orthorhombic Cs3PO2S2 in Pnma; r2SCAN+rVV10; V/N: 27.9 A^3/atom
orthorhombic PbIBr in Pnma; r2SCAN+rVV10; V/N: 33.6 A^3/atom
NaCl-type RhH; DFT (r2SCAN); V/N: 8.1 A^3/atom
monoclinic Pt3Zn2O8 in C2/m; DFT (r2SCAN); V/N: 12.0 A^3/atom
Hf2SnN MAX phase in P63/mmc; DFT (PBEsol); V/N: 16.3 A^3/atom
orthorhombic ZnCuCa2 in Amm2; DFT (r2SCAN); V/N: 25.0 A^3/atom
monoclinic RbPSe2F2 in C2/c; r2SCAN+rVV10; V/N: 25.5 A^3/atom
trigonal In3NaO2F6 in P-3m1; DFT (r2SCAN); V/N: 14.6 A^3/atom
hexagonal PtLaSi in P6_3/mmc; DFT (r2SCAN); V/N: 22.4 A^3/atom
tetragonal NaKH2 in I4_1/amd; rev-vdW-DF2; V/N: 18.2 A^3/atom
PbFCl-type BaIF; DFT (r2SCAN); V/N: 29.3 A^3/atom [lab value: volume = 28.74 Å³/atom (diffraction)]
rhombohedral SnRh4Mn2Ge in R-3m; DFT (r2SCAN); V/N: 14.5 A^3/atom
tetragonal OsWTa2 in P4/mmm; DFT (r2SCAN); V/N: 16.3 A^3/atom
tetragonal CuCa2H6 in I4/mmm; DFT (r2SCAN); V/N: 9.4 A^3/atom
orthorhombic TiSb2O5 in Imm2; r2SCAN+rVV10; V/N: 12.9 A^3/atom
ScZr2O5Br in P21/c; r2SCAN+D4; V/N: 14.0 A^3/atom
tetragonal RuBa2NaH5 in I4mm; DFT (r2SCAN); V/N: 15.1 A^3/atom
orthorhombic RhNb in Pmma; DFT (r2SCAN); V/N: 15.7 A^3/atom [lab value: volume = 15.25 Å³/atom (diffraction)]
monoclinic Pt2PdTa in P2_1/m; DFT (r2SCAN); V/N: 15.4 A^3/atom
cubic PtRuTb2 in Fm-3m; DFT (r2SCAN); V/N: 20.3 A^3/atom
RaSbO3 in Fm-3m; DFT (r2SCAN); V/N: 15.8 A^3/atom
monoclinic ZrRbS2F in P2_1/m; r2SCAN+rVV10; V/N: 24.4 A^3/atom
KNaSiF6 in F-43m; DFT (r2SCAN); V/N: 13.8 A^3/atom [lab value: KNaSiF6 (Pnma): volume = 13.94 Å³/atom (diffraction)]
Ba2ZnBi2 in Ibam; r2SCAN+rVV10; V/N: 37.2 A^3/atom [lab value: volume = 36.96 Å³/atom (200 K, diffraction)]
rock-salt SnS in Fm-3m; r2SCAN+rVV10; V/N: 24.1 A^3/atom [lab value: volume = 24.39 Å³/atom (diffraction)]
L12 MnZn3 in Pm-3m; DFT (r2SCAN); V/N: 13.8 A^3/atom [lab value: volume = 14.38 Å³/atom (diffraction)]
hexagonal SnAuTh in P6_3/mmc; DFT (r2SCAN); V/N: 25.3 A^3/atom
monoclinic NbTiS6 in Cm; r2SCAN+D4; V/N: 19.0 A^3/atom
Ca2MgIn3 in P3m1; DFT (PBEsol); V/N: 26.4 A^3/atom
cubic BaLiI3 in Pm-3m; DFT (r2SCAN); V/N: 36.1 A^3/atom
tetragonal Nb2BaO5 in I4_1/amd; DFT (PBEsol); V/N: 12.7 A^3/atom
monoclinic ZrCaLi2S4 in C2; DFT (r2SCAN); V/N: 19.7 A^3/atom